Computed values

HSE06+D3 gives CH3F2NOS [P-1] (at p = 0.5 GPa) a unit cell dimension a of 5.066 Å, a b of 6.184 Å, a c-axis lattice parameter of 6.886 Å, a theoretical density of 1.940 g/cc and a mean nearest-neighbor separation of 1.302 Å. In the lab, CH3F2NOS (P-1) shows a = 5.22, b = 6.383, c = 7.041 Å (single crystal, 140 K, single-crystal X-ray diffraction, on the paper's own axes). r2SCAN gives InPd2Pt3 [Fddd] (ε_biax = -1% in the (001) plane) a unit cell dimension a of 5.630 Å, a b of 7.815 Å, a c-axis lattice parameter of 17.10 Å, a theoretical density of 16.12 g/cc, a mean nearest-neighbor separation of 2.767 Å and a smallest first-neighbour distance of platinum of 2.747 Å. r2SCAN gives Sn6Au3Pd [P3m1] (ε_biax = -2.4% in the (0001) plane) a unit cell dimension a of 4.441 Å, a c-axis lattice parameter of 13.57 Å, a theoretical density of 10.10 g/cc, a mean nearest-neighbor separation of 2.787 Å, a smallest first-neighbour distance of palladium of 2.706 Å and a maximum distance from Pd to its first-shell neighbors of 2.884 Å. r2SCAN gives Ag8Ta [I4/mmm] (at p = 6 GPa) a unit cell dimension a of 10.24 Å, a c-axis lattice parameter of 2.865 Å, a theoretical density of 11.53 g/cc, a mean nearest-neighbor separation of 2.796 Å, a smallest first-neighbour distance of silver of 2.779 Å and a maximum distance from Ag to its first-shell neighbors of 2.865 Å. r2SCAN gives Ag2ZnIn2S5 [Cm] a unit cell dimension a of 20.96 Å, a b of 3.984 Å, a c-axis lattice parameter of 5.843 Å, a theoretical density of 4.753 g/cc, a mean nearest-neighbor separation of 2.423 Å and a β (conventional cell) of 106.1 °. r2SCAN gives Mn6SiGeC2 [I-42m] (+1% biaxial strain in the (001) plane) a unit cell dimension a of 5.295 Å, a c-axis lattice parameter of 8.317 Å, a theoretical density of 6.472 g/cc, a mean nearest-neighbor separation of 2.078 Å, a smallest first-neighbour distance of silicon of 2.443 Å and a maximum distance from Si to its first-shell neighbors of 2.647 Å. r2SCAN+D3(BJ) gives Re2Nb2S5Te3 [P3m1] (ε_biax = -1% in the (0001) plane) a unit cell dimension a of 3.338 Å, a c-axis lattice parameter of 25.27 Å, a theoretical density of 7.499 g/cc, a mean nearest-neighbor separation of 2.530 Å, a smallest first-neighbour distance of rhenium of 2.372 Å and a maximum distance from Re to its first-shell neighbors of 2.693 Å. r2SCAN+D3(BJ) predicts that TiHf3S2Se6 [P3m1] has a unit cell dimension a of 3.670 Å, a c-axis lattice parameter of 24.27 Å, a theoretical density of 6.577 g/cc and a mean nearest-neighbor separation of 2.593 Å. r2SCAN gives ZnIn2SiO4 [C2/m] (ε_biax = +4.5% in the (001) plane) a unit cell dimension a of 13.53 Å, a b of 3.005 Å, a c-axis lattice parameter of 5.110 Å, a theoretical density of 6.236 g/cc, a mean nearest-neighbor separation of 1.976 Å and a smallest first-neighbour distance of indium of 2.287 Å. HSE06+D3 predicts that ScBr2I [C2/m] has a unit cell dimension a of 6.763 Å, a b of 12.26 Å, a c-axis lattice parameter of 6.959 Å, a theoretical density of 3.962 g/cc, a mean nearest-neighbor separation of 2.707 Å and a β (conventional cell) of 105.5 °. r2SCAN predicts that Sc2FeAlC [P4/mmm] (at 3 GPa) has a unit cell dimension a of 4.506 Å, a c-axis lattice parameter of 3.622 Å, a theoretical density of 4.171 g/cc, a mean nearest-neighbor separation of 2.204 Å, a smallest first-neighbour distance of iron of 1.811 Å and a maximum distance from Fe to its first-shell neighbors of 1.811 Å. r2SCAN+rVV10 gives VTe2 [P-6m2] (spins ferromagnetic) a unit cell dimension a of 3.609 Å, a c-axis lattice parameter of 21.64 Å, a theoretical density of 6.249 g/cc and a mean nearest-neighbor separation of 2.712 Å. r2SCAN predicts that Ga2In2N3As [P3m1] (+0.8% uniaxial strain parallel to [0001]) has a unit cell dimension a of 3.560 Å, a c-axis lattice parameter of 11.79 Å, a theoretical density of 6.234 g/cc, a mean nearest-neighbor separation of 2.072 Å, a smallest first-neighbour distance of nitrogen of 1.940 Å and a maximum distance from N to its first-shell neighbors of 2.189 Å. r2SCAN predicts that Al5TaTi4 [P4/mmm] has a unit cell dimension a of 2.812 Å, a c-axis lattice parameter of 20.43 Å, a theoretical density of 5.214 g/cc, a mean nearest-neighbor separation of 2.812 Å, a smallest first-neighbour distance of tantalum of 2.812 Å and a maximum distance from Ta to its first-shell neighbors of 2.883 Å. r2SCAN gives Sc8TiP6 [R-3] (at 1.5 GPa) a unit cell dimension a of 6.391 Å, a c-axis lattice parameter of 25.16 Å, a theoretical density of 3.321 g/cc, a mean nearest-neighbor separation of 2.544 Å and a mean bond length between the Ti site and its 6 nearest neighbours of 2.553 Å. HSE06 gives Al2HgPo4 [I-4] (ε_biax = +3% in the (001) plane) a unit cell dimension a of 6.575 Å, a c-axis lattice parameter of 11.81 Å, a theoretical density of 7.093 g/cc, a mean nearest-neighbor separation of 2.772 Å, a smallest first-neighbour distance of mercury of 2.965 Å and a maximum distance from Hg to its first-shell neighbors of 2.965 Å. r2SCAN predicts that ZrAl2BaO6 [R32] (at p = 12 GPa) has a unit cell dimension a of 5.253 Å, a c-axis lattice parameter of 12.82 Å, a theoretical density of 6.155 g/cc, a mean nearest-neighbor separation of 1.961 Å, a smallest first-neighbour distance of aluminum of 1.841 Å and a maximum distance from Al to its first-shell neighbors of 1.958 Å. HSE06 gives Cd3MgTe4 [I-42m] (ε_biax = +0.75% in the (110) plane) a unit cell dimension a of 6.538 Å, a c-axis lattice parameter of 13.18 Å, a theoretical density of 5.143 g/cc, a mean nearest-neighbor separation of 2.820 Å, a smallest first-neighbour distance of cadmium of 2.846 Å and a maximum distance from Cd to its first-shell neighbors of 2.854 Å. r2SCAN gives Zn2CdMg2Se5 [I-4m2] a unit cell dimension a of 4.136 Å, a c-axis lattice parameter of 29.55 Å, a theoretical density of 4.512 g/cc and a mean nearest-neighbor separation of 2.517 Å. HSE06 gives TlScK2Cl6 [R3] (ordering with R3 symmetry, 100% of pairs unlike) a unit cell dimension a of 7.586 Å, a c-axis lattice parameter of 19.56 Å, a theoretical density of 2.761 g/cc and a mean nearest-neighbor separation of 2.692 Å. PBEsol predicts that Ni4Co [I4/m] has a unit cell dimension a of 5.476 Å, a c-axis lattice parameter of 3.457 Å, a theoretical density of 9.411 g/cc, a mean nearest-neighbor separation of 2.438 Å, a smallest first-neighbour distance of cobalt of 2.445 Å and a maximum distance from Co to its first-shell neighbors of 2.446 Å. HSE06 gives Pb8S5SeTe2 [P2/m] (+1.5% uniaxial strain along [001]) a unit cell dimension a of 7.485 Å, a b of 4.312 Å, a c-axis lattice parameter of 14.59 Å, a theoretical density of 7.704 g/cc, a mean nearest-neighbor separation of 3.021 Å and a smallest first-neighbour distance of sulfur of 2.970 Å. r2SCAN gives BiP [C2/m] (at p = 0.5 GPa) (remark: doubtful) a unit cell dimension a of 11.83 Å. r2SCAN gives RuO2 [C2/m] (+1% biaxial strain in the (001) plane) a unit cell dimension a of 14.09 Å, a b of 3.130 Å, a c-axis lattice parameter of 4.571 Å, a theoretical density of 6.585 g/cc, a mean nearest-neighbor separation of 1.938 Å and a smallest first-neighbour distance of oxygen of 1.913 Å. In experiments on unstrained RuO2 (tetragonal, P42/mnm), the density is 6970 kg/m³, or 6.97 g/cm³ (298 K). HSE06+D3 gives As2O3 [R3m] a unit cell dimension a of 5.298 Å, a theoretical density of 3.558 g/cc and a mean nearest-neighbor separation of 1.795 Å. In the lab, As2O3 (arsenolite, Fd-3m) shows a density of 3.86 g/cm³ (298 K). PBEsol predicts that MnMg6As2 [P-62m] (-1.5% uniaxial strain parallel to [0001]) has a unit cell dimension a of 7.196 Å, a c-axis lattice parameter of 3.925 Å, a theoretical density of 3.308 g/cc, a mean nearest-neighbor separation of 2.765 Å, a smallest first-neighbour distance of arsenic of 2.712 Å and a maximum distance from As to its first-shell neighbors of 2.944 Å. r2SCAN predicts that rutile-type MgH2 has a unit cell dimension a of 4.472 Å, a c-axis lattice parameter of 2.989 Å, a theoretical density of 1.462 g/cc and a mean nearest-neighbor separation of 1.927 Å. When it is measured, a = 4.501, c = 3.01 Å (α, rutile) and the density is 1.42 g/cm³ (β, rutile type, calculated from unit cell). r2SCAN+D3(BJ) gives Si3GeS8 [I-42m] a unit cell dimension a of 4.784 Å, a c-axis lattice parameter of 22.09 Å, a theoretical density of 2.715 g/cc and a mean nearest-neighbor separation of 2.150 Å. r2SCAN predicts that Pt3MnO6 [Cmmm] (remark: not the ground state) has a unit cell dimension a of 7.142 Å, a b of 10.02 Å, a c-axis lattice parameter of 3.187 Å, a theoretical density of 10.72 g/cc and a mean nearest-neighbor separation of 2.023 Å. r2SCAN predicts that Cu2Mg2Ca3P4 [P-3m1] has a unit cell dimension a of 4.106 Å, a c-axis lattice parameter of 14.84 Å, a theoretical density of 3.218 g/cc and a mean nearest-neighbor separation of 2.591 Å. r2SCAN gives CrAgRb2I6 [P-3m1] (FM state) a unit cell dimension a of 8.074 Å, a c-axis lattice parameter of 7.177 Å, a theoretical density of 4.476 g/cc and a mean nearest-neighbor separation of 3.021 Å. rev-vdW-DF2 predicts that VOF3 [Aem2] (remark: doubtful) has a unit cell dimension a of 5.591 Å and a c-axis lattice parameter of 5.553 Å.